Calculations on BaPbAl4Se4Te4 (space group C222) (on the lattice of BaCaAl4Se4Te4) with evGW0@r2SCAN yield a computed band gap of 2.56 eV.
Calculations on ordered Ge0.5Si0.5C (space group Pmm2) with TPSS yield a computed band gap of 0.00 eV.
Calculations on Ce2FeGe4 (space group Amm2) (+2% uniaxial strain along [100]) with rMS-RPBEl yield a computed band gap of 0.00 eV.
Calculations on Pb4SnSe2Te3 (space group I4mm) with HSE yield a computed band gap of 0.48 eV.
With vdW-DF2, we obtain for ordered SbGaSe1.5Te1.5 (space group R3m) a computed band gap of 0.00 eV.
Calculations on Ge2H8N2 (space group P21/c) (at 2 GPa) with LDA yield a computed band gap of 2.62 eV.
Calculations on CoPtPdNi5 (space group P4/mmm) with LDA yield a computed band gap of 0.00 eV.
With HSEsol, we obtain for beta-oxygen (O) (+2% biaxial strain in the (0001) plane) a computed band gap of 4.27 eV.
With GGA-PBEsol, we obtain for ZrTi2V (space group P4/mmm) a computed band gap of 0.00 eV.
Calculations on AgBC4PN3 (space group R3m) with PBE0-1/3 yield a computed band gap of 6.47 eV.
Calculations on Nb2MoWSe8 (space group Pm) with HSE06+D3(BJ) yield a computed band gap of 0.00 eV.
With HSE06+D3, we obtain for ordered Ga0.5Al0.5Se0.875S0.125 (space group P3m1) a computed band gap of 1.95 eV.
Measurements on unstrained NbC0.5 (alloy, orthorhombic) find a band gap of 0 eV (a metal, no gap). With r²SCAN, we obtain for β-Nb2C (-3% uniaxial strain along [11-20]) a computed band gap of 0.00 eV.
Calculations on Y3Sc3C2 (space group C2/m) (C2/m order with 50% unlike pairs) with HSE yield a computed band gap of 0.00 eV.
With WC, we obtain for Au6InSb (space group I4/mmm) a computed band gap of 0.00 eV.
Calculations on ordered Hg0.25Zn0.75S0.875Se0.125 (space group P3m1) with HSE yield a computed band gap of 1.82 eV.
Measurements on SrRuO3 (Pnma) find a band gap of 0 eV (a metal, no gap). Calculations on SrRuO3 (space group I4/mcm) with optB86b-vdW yield a computed band gap of 0.00 eV.
With r2SCAN+rVV10, we obtain for LaCe2Fe3Ge9 (space group Fmm2) (+1.5% biaxial strain in the (001) plane) a computed band gap of 0.00 eV.
Calculations on C4HN5 (space group P21/c) (at 2 GPa) with DD-r2SCANH yield a computed band gap of 6.46 eV.
With r²SCAN, we obtain for Si6CSn4Ge (space group P1) (-0.5% biaxial strain in the (010) plane) (remark: doubtful: the gap is so narrow that the bands may be crossed or inverted) a computed band gap of 0.04 eV.
Calculations on NiPd2Sn4 (space group Cm) (-4.5% biaxial strain in the (010) plane) with HISS yield a computed band gap of 0.00 eV.
As measured, ZrO2 (Fm-3m) has a band gap of 5.8 eV (cubic fluorite, indirect). Calculations on c-ZrO2 with LAK yield a computed band gap of 3.99 eV.
Calculations on Al5P2AsSb2 (space group Cm) with HSE yield a computed band gap of 1.71 eV.
With r2SCAN+D3(BJ), we obtain for CH3SiNO (space group Pnma) (-1% biaxial strain in the (001) plane) a computed band gap of 6.22 eV.
With HSE, we obtain for Al4GaN4As (space group I-4m2) a computed band gap of 0.00 eV.
Calculations on C10H10Fe (space group P21/c) (at 2 GPa) with LDA yield a computed band gap of 2.56 eV.
Calculations on Mo2NbGe2 (space group P4/mbm) with HSE yield a computed band gap of 0.00 eV.
With PBEsol0, we obtain for ordered In0.25Al0.75Sb0.5As0.5 (space group R3m) a computed band gap of 1.09 eV.
With GGA-PBEsol, we obtain for Sc4LaZn (space group Pmma) a computed band gap of 0.00 eV.
With r²SCAN, we obtain for W5Ni (space group Cmmm) a computed band gap of 0.00 eV.
With GGA-PBEsol, we obtain for Ir3Ni3Cu (space group Cm) a computed band gap of 0.00 eV.
Calculations on ordered Sn1.25Si0.75Pb (space group P3m1) (+3% biaxial strain in the (11-20) plane, other dimensions held) with r²SCAN yield a computed band gap of 0.00 eV.